BaTeO4 (barium tellurate) (I41/a) by PBEsol → calculated electronic band gap 2.55 eV
GaAl3PAs3 (Cm) by PBE+D3(BJ) → calculated electronic band gap 1.42 eV
titanium(IV) oxide(B) by LDA → calculated electronic band gap 2.67 eV; vs experiment: band gap = 3.15 eV (bronze, TiO2(B))
Mg3P2 (P-3m1), (11-20) surface, 12.4 Å film by r²SCAN → calculated electronic band gap 1.43 eV; vs experiment: bulk Mg3P2 (Ia-3): band gap = 1.6 eV (approximate value)
B11 TiAg (P4/nmm), (100) surface, 8.6 Å film by r²SCAN → calculated electronic band gap 0.00 eV
rock-salt BaSe (Fm-3m), (001) surface, 13.1 Å film by HSE06@PBE → calculated electronic band gap 2.72 eV; vs experiment: bulk BaSe (Fm-3m): band gap = 3.58 eV
ordered Sc0.5Al0.5N (Cm) by optB86b-vdW → calculated electronic band gap 0.78 eV
In2GeSiO7 (Cm) by LDA → calculated electronic band gap 2.41 eV
Nb2C (niobium hemicarbide), (10-10)-oriented slab, about 11 Å thick, with W for the outermost Nb by LDA → calculated electronic band gap 0.00 eV
ZrOS (P213) by LDA → calculated electronic band gap 2.29 eV
VNi2, (010)-oriented slab, about 7 Å thick, with Cr for the outermost V by PBE → calculated electronic band gap 0.00 eV
Hf2ZrC3 (Immm), (001) slab, 19.5 Å film by r²SCAN → calculated electronic band gap 0.00 eV